At the HSE06 level, YSc<sub>2</sub>N<sub>3</sub> (yttrium scandium nitride) [P4/mmm, tetragonal] shows a computed E<sub>gap</sub> of 0.97 eV.
According to PBE, Hf<sub>2</sub>RuNiSi<sub>2</sub> (hafnium ruthenium nickel silicide) [R-3m, rhombohedral] (at 3 GPa) has a computed E<sub>gap</sub> of 0.00 eV.
At the r2SCAN+rVV10 level, Hf<sub>2</sub>TiGeO<sub>8</sub> [Cm, monoclinic] ((001) biaxial strain, ε = +1%) shows a computed E<sub>gap</sub> of 3.39 eV.
According to HSE06@PBE, LiAsF<sub>6</sub> [R-3, rhombohedral] (cell parameters taken from LiPF<sub>6</sub>) has a computed E<sub>gap</sub> of 7.95 eV.
According to LDA, PbSnS<sub>2</sub> (lead tin sulfide) [Pmm2, orthorhombic] has a computed E<sub>gap</sub> of 0.00 eV. As measured, PbSnS2 (Pnma) has an optical gap of 1.05 eV.
According to HSE06@PBE, BN [P-6m2] has a computed E<sub>gap</sub> of 5.63 eV. Measurements on it find an optical gap of 6.04 eV (deep-UV cryogenic micro-photoluminescence of the exciton).
At the PBE0 level, SnWS4 [P-6m2] (remark: doubtful: the step to a band edge, which was taken from another method's bands, may not hold here) shows a computed E<sub>gap</sub> of 1.10 eV.
According to vdW-DF-C09, Zn<sub>3</sub>SeTe<sub>2</sub> [I-4m2, tetragonal] (I-4m2-ordered) has a computed E<sub>gap</sub> of 1.19 eV.
At the r²SCAN level, CsRbYTlCl<sub>6</sub> [F-43m, cubic] shows a computed E<sub>gap</sub> of 4.34 eV.
At the rev-vdW-DF2 level, HfSiO4 [Cmmm] shows a computed E<sub>gap</sub> of 2.02 eV. In the lab, HfSiO4 (amorphous) shows a band gap of 6.0 eV.
According to HSE06@PBE, LaYAl<sub>2</sub>O<sub>6</sub> (lanthanum yttrium aluminum oxide) [P4/mmm, tetragonal] has a computed E<sub>gap</sub> of 4.92 eV.
According to HSE06@PBE, ordered PbZnS<sub>1.5</sub>Se<sub>0.5</sub> [P3m1, trigonal] has a computed E<sub>gap</sub> of 1.33 eV.
At the r²SCAN level, ordered FeGe<sub>0.25</sub>Si<sub>0.75</sub> [R3, rhombohedral] ((0001) biaxial strain, ε = +3%) shows a computed E<sub>gap</sub> of 0.00 eV.
At the PBE0@PBE level, RbYCdN2 [P222] (+1.2% biaxial strain in the (100) plane) shows a computed E<sub>gap</sub> of 1.72 eV.
At the PBEsol level, ordered CoGe<sub>0.25</sub>Si<sub>0.75</sub> [P2<sub>1</sub>, monoclinic] (+3.6% uniaxial deformation along [010], cell otherwise fixed) shows a computed E<sub>gap</sub> of 0.00 eV.
At the PBEsol level, NdTaO4 [P2/c] (+1% biaxial strain in the (010) plane) (remark: doubtful) shows a computed E<sub>gap</sub> of 0.35 eV.
At the PBEsol level, VZr<sub>7</sub>N<sub>8</sub> (vanadium zirconium nitride) [P-3m1, trigonal] (cell parameters taken from VMo<sub>7</sub>N<sub>8</sub>) shows a computed E<sub>gap</sub> of 0.00 eV.
At the r²SCAN level, ordered ZrGe<sub>0.5</sub>Si<sub>0.5</sub>O<sub>4</sub> [Cmm2, orthorhombic] shows a computed E<sub>gap</sub> of 2.99 eV.
According to PBE+D3, ordered AgHgCl<sub>1.5</sub>Br<sub>0.5</sub> [Pmm2, orthorhombic] has a computed E<sub>gap</sub> of 0.00 eV.
At the B3LYP level, ordered In<sub>0.5</sub>Ga<sub>0.5</sub>Se<sub>0.5</sub>Te<sub>0.5</sub> [R3m, rhombohedral] ((0001) biaxial strain, ε = +1%) (remark: doubtful: the step to a band edge, which was taken from another method's bands, may not hold here) shows a computed E<sub>gap</sub> of 0.32 eV.
At the PBE+SOC level, SnTiC<sub>2</sub> (tin titanium carbide) [R-3m, rhombohedral] (at 6 GPa) shows a computed E<sub>gap</sub> of 0.00 eV.
According to LDA, KYS<sub>2</sub> (potassium yttrium sulfide) [R-3m, rhombohedral] ((0001) biaxial strain, ε = -3%) has a computed E<sub>gap</sub> of 1.94 eV. As measured, KYS2 (R-3m) has a band gap of 4.01 eV (doped, band edge in photoluminescence excitation).
According to HSE06, WO<sub>2</sub> (tungsten oxide) [P4<sub>2</sub>/mnm, tetragonal] (cell parameters taken from HfO<sub>2</sub>) has a computed E<sub>gap</sub> of 0.00 eV.
According to HSE06@PBE, ordered Cd<sub>0.5</sub>Zn<sub>0.5</sub>S [R3m, rhombohedral] ((0001) biaxial strain, ε = -1%) has a computed E<sub>gap</sub> of 2.23 eV.
According to WC, the Ag-Ni-Sn compound Ag<sub>2</sub>NiSn [Pmmn, orthorhombic] has a computed E<sub>gap</sub> of 0.00 eV.
According to LDA, Co<sub>2</sub>NiSi<sub>6</sub> (cobalt nickel silicide) [P-3m1, trigonal] (at 2 GPa) has a computed E<sub>gap</sub> of 0.00 eV.
According to SCAN, CdSiN<sub>2</sub> [R3m, rhombohedral] (cell parameters taken from ZnSiN<sub>2</sub>) has a computed E<sub>gap</sub> of 0.49 eV.
At the LDA level, the Ru-Pt-Ni-Al compound Ru<sub>4</sub>Pt<sub>2</sub>NiAl<sub>7</sub> [P4mm, tetragonal] (uniaxial strain ε = -2.4% along [110]) shows a computed E<sub>gap</sub> of 0.00 eV.
At the vdW-DF2 level, BeTe<sub>3</sub> (beryllium telluride) [P-42<sub>1</sub>m, tetragonal] shows a computed E<sub>gap</sub> of 0.49 eV.
According to PW91, rock-salt PbS has a computed E<sub>gap</sub> of 0.49 eV. Measurements on it find a band gap of 0.41 eV (powder, diffuse reflectance).
At the LAK level, CoNiB<sub>2</sub> (cobalt nickel boride) [Pmn2<sub>1</sub>, orthorhombic] shows a computed E<sub>gap</sub> of 0.00 eV.
At the PBE0 level, ordered Ba<sub>0.5</sub>Ca<sub>0.5</sub>HfO<sub>3</sub> [Pmm2, orthorhombic] shows a computed E<sub>gap</sub> of 6.09 eV.